Simulation summary

[RPBE] Re1 Ru1 [Pm-3m]: net magnetic moment = 0.27 μB/atom
[LDA] BaMnSb2 [I4/mmm], -1.2% biaxial strain in the (100) plane: net magnetic moment = 0.00 μB/atom
[PW91] cubic tricobalt tetraselenide (remark: doubtful): net magnetic moment = 0.02 μB/atom
[LDA] I2 Mo1 P2 V1 [P-6m2], at p = 0.5 GPa (remark: doubtful): net magnetic moment = 0.29 μB/atom
[LDA] Co2 Ta1 [Fd-3m], +0.5% (111) biaxial strain: net magnetic moment = 0.15 μB/atom
[r²SCAN] Cu1 Fe2 Ni5 [Pmmm], -0.5% (001) biaxial strain: net magnetic moment = 1.22 μB/atom
[PBE] lithium nickel vanadate (LiNiVO4) [Cmcm], [010]–[100] shear strain: +5.4%: net magnetic moment = 0.29 μB/atom
[PBE] EuGa2Al2 [I4/mmm]: net magnetic moment = 1.40 μB/atom; vs experiment: saturation moment per atom 1.4 μB (tetragonal ordered BaAl4-type, Al on 4d and Ga on 4e, single crystal, 1.8 K, magnetisation isotherms up to 7 T)